MnNiTe₂ in P3̄m1, trigonal by PBEsol → mean atomic volume 19 Å³/atom
hcp Sr in P63/mmc, (10-10) surface, 14.5 Å film by PBEsol → work function φ 2.6 eV; vs experiment: Sr (Fm-3m): work function = 2.62 eV
OsSbSe in P21/c, (001) surface, 11.8 Å film by PBE (remark: doubtful: it includes the strain energy of another functional's geometry) → specific surface energy 1.2 J m⁻²
CoSBr in Pmmn, sheet, 2 layers by WC → work function φ 5.6 eV
thorium digermanide (ThGe₂) in Cmcm, orthorhombic by r²SCAN → electronic DOS in a window of about ±0.2 eV centered on the Fermi energy 0.318 states/eV per atom
cadmium chloride (CdCl₂) in R3̄m, rhombohedral, two-dimensional (2D) nanosheet, 1L by HSE06@PBE → theoretical E_gap 5.3 eV; vs experiment: bulk CdCl2 (R-3m): band gap = 6.4 eV (single crystal, near-normal-incidence reflectance)
PdNiGeSi in Pmn21 by LDA → E_f -0.5 eV/atom
Al₄Ni₃ in C2/m, monoclinic, (0 0 1) slab, 13.7 Å thick film by PBEsol (remark: doubtful) → electronic DOS in a window of about ±0.2 eV centered on the Fermi energy 0.513 states/eV per atom
Sb2Se2Te in R3m, sheet, 3 layers by PBE+D3(BJ) (remark: doubtful) → ionization potential 5.4 eV
CdMg3SeTe3 in Pmm2, neutral Mg vacancy (next to 4 Te), 32-atom cell by PBEsol → average outward movement of the atoms coordinating the defect site -0.317 Å, largest displacement of a host atom 0.359 Å
β-PbO in Pbcm, sheet, 2 layers by HSE06@PBE → ionization potential 5.6 eV
O₁₀Ta₃V in Pm, monoclinic, N at the O position (site 2 of 10), dopant: N, 10% by PBEsol → theoretical E_LUMO − E_HOMO 0.000 eV